When BiSb3SeTe5 (space group Imm2) (-0.75% biaxial strain in the (001) plane) is calculated with PET-OMAD-S (machine-learned potential), the strain energy per atom is 0.843 meV/atom and the mean biaxial stress (tension positive) is -0.600 GPa.
When NdVO3 (space group Pm-3m) is calculated with DFT-PBEsol, the magnetic moment per atom is 0.7 μB/atom.
We ran DFT-PBE on rock-salt HfN (space group Fm-3m) and found that its mean atomic volume is 12 Å3/atom. As measured, it has a volume of 11.53 Å³/atom (diffraction).
When ZrLi (space group Pm-3m) is calculated with WC, the mean atomic volume is 18 Å3/atom.
We ran SevenNet-0 (machine-learned potential) on an isolated sheet of NbMoTe4 and found that its softest optical mode frequency at q = 0 (negative if unstable) is 49.90 cm⁻¹.
We ran optB88-vdW on cubic perovskite KCaCl3 and found that its mean atomic volume is 30 Å3/atom.
When Ga3AlB2N6 (space group Cm) (at 12 GPa) is calculated with DFT-PBEsol, the d_max from N to its first coordination shell is 2.012 Å and the (V − V0)/V0 is -4.772 %.
We ran rigid-ion Morse (force field) on Sr3ZrSn2O9 (space group Cmmm) (+1% biaxial strain in the (010) plane) and found that its mean atomic volume is 14 Å3/atom.
When LiBiTi2O6 (space group R3) is calculated with PBE+U, the calculated minimum direct energy gap is 2.899 eV.
When NiCuIn (space group P63/mmc) is calculated with DFT-PBE, the mean atomic volume is 15 Å3/atom.
When Bi2Sb2Se3Te3 (space group Cm) is calculated with SevenNet-0+D3(BJ) (machine-learned potential), the mean atomic volume is 30 Å3/atom.
We ran optB88-vdW on Mn2SbBr (space group P3m1) and found that its electronic density of states at the Fermi level N(EF) is 0.603 states/eV per atom, its mean Fermi velocity ⟨vF⟩ is 1.429 10⁵ m/s and its largest atomic spin magnetic moment is 3.415 μB.